We ran r²SCANh on Bi3Ge6MoO18 (space group P3) and found that its mean atomic volume is 14 Å^3/atom.
We ran DFT (r2SCAN) on Y4Co4Ga (space group C2/m, No. 12) and found that its mean atomic volume is 20 Å^3/atom.
We ran DFT (r2SCAN) on CdIn2GeAs4 (space group I-42m, No. 121) and found that its mean atomic volume is 27 Å^3/atom.
When KCaBiCl6 (space group P-31c, No. 163) is calculated with HSEsol, the mean atomic volume is 32 Å^3/atom.
We ran DFT (r2SCAN) on CuMg2GaS4 (space group I-42m, No. 121) and found that its mean atomic volume is 21 Å^3/atom.
When La4ZrN4 (space group P-3m1, No. 164) is calculated with DFT (r2SCAN), the mean atomic volume is 19 Å^3/atom.
When Ni3Zn (space group Pm-3m, No. 221) is calculated with DFT (r2SCAN), the mean atomic volume is 11 Å^3/atom.
We ran r²SCAN+rVV10 on TiGeO4 (space group P-42_1m, No. 113) and found that its mean atomic volume is 10 Å^3/atom.
When BiGa8Ge3Br32 (space group C2/m, No. 12) is calculated with rev-vdW-DF2, the mean atomic volume is 33 Å^3/atom.
We ran r²SCAN+rVV10 on 4Hc-tantalum(IV) selenide and found that its mean atomic volume is 22 Å^3/atom. As measured, it has a volume of 21.75 Å³/atom (diffraction).
We ran DFT (r2SCAN) on Ta2Mo3 (space group I4/mmm) and found that its mean atomic volume is 16 Å^3/atom.
When CdSn2Te (space group I-42d) is calculated with r²SCAN+rVV10, the mean atomic volume is 36 Å^3/atom.